| Compound | Symmetry | System | Method | Remark | Result | experimental value |
|---|---|---|---|---|---|---|
| TaMoN2 | P-6m2, hexagonal | - | TPSS | - | DOS near EF (about ±0.2 eV) 0.565 states/eV per atom; average vF 3.415 10⁵ m/s | - |
| NiAs-type MoN | P63/mmc | - | GGA-PBEsol | - | volume per atom 9.9 Å³ per atom | MoN (P63mc): volume = 10.01 Å³/atom (diffraction) |
| Ti2CdPb | Pmmm | -0.75% biaxial strain in the (001) plane | GGA-PBEsol | - | DOS near EF (about ±0.2 eV) 0.819 states/eV per atom; average vF 3.102 10⁵ m/s; strain-induced change in total energy 1.383 meV per atom; average in-plane stress (tensile positive) -1.472 GPa | - |
| Hf3Nb2O10 | I4/mmm, tetragonal | - | r²SCAN | - | lattice parameter a 3.552 Å; c 24.93 Å; D_calc 9.305 g/cc; nearest-neighbor distance averaged over all atoms 2.166 Å | - |
| Ba2ZrHfO6 | Fm-3m, cubic | - | GGA-PBEsol | doubtful | hole conductivity effective mass (directional harmonic mean) 1.210 m0 | - |
| Ge2STe | Cm | -3% uniaxial strain along [010] | GGA-PBEsol | - | lattice parameter a 7.177 Å; lattice parameter b 3.862 Å; c 6.851 Å; D_calc 5.613 g/cc; nearest-neighbor distance averaged over all atoms 2.594 Å; shortest Ge nearest-neighbour distance 2.528 Å | - |
| La4CuAlO8 | C2/m, monoclinic | -1.2% biaxial strain in the (010) plane | GGA-PBEsol | doubtful: the gap is so narrow that the bands may be crossed or inverted | computed E_gap 0.13 eV | - |
| AlFeCo2 | P4/mmm, tetragonal | - | PET-OMat-S (machine-learned potential) | - | volume per atom 11.5 Å³ per atom | - |
| Hf3VCN3 | I4mm | on the lattice of Hf3ZrCN3 | GGA-PBE | - | DOS near EF (about ±0.2 eV) 0.484 states/eV per atom | - |
| ilmenite KSbO3 | - | - | DFT-LDA | - | C33 100.4 GPa; C44 26.94 GPa; ν_VRH 0.301; isotropic aggregate VP 5.273 km/s; polycrystalline transverse sound velocity 2.813 km/s; θD^el 378.7 K | - |
| Hf2GeSiSe2 | P-4m2, tetragonal | - | PET-OMat-S (machine-learned potential) | - | C44 74.19 GPa | - |
| BIn2N3 | P3m1, trigonal | - | DFT-LDA | - | hole conductivity effective mass (directional harmonic mean) 0.198 m0 | - |
| MgAl2 | Fd-3m, cubic | +1.5% biaxial strain in the (001) plane, other dimensions held | GGA-PBEsol | - | DOS near EF (about ±0.2 eV) 0.356 states/eV per atom; strain-induced change in total energy 3.311 meV per atom; average in-plane stress (tensile positive) 1.972 GPa | - |
| SiSn | Fm-3m, cubic | - | GFN1-xTB (tight binding) | without LO-TO splitting | maximum zone-center phonon frequency (no LO-TO splitting) 308 cm^-1 | - |
| Cs2TlBiF6 | Fm-3m, cubic | - | HSE06@PBE | - | computed E_gap 4.11 eV | - |
| CuInO2 | P4mm, tetragonal | - | GGA-PBE | - | DOS near EF (about ±0.2 eV) 0.371 states/eV per atom | - |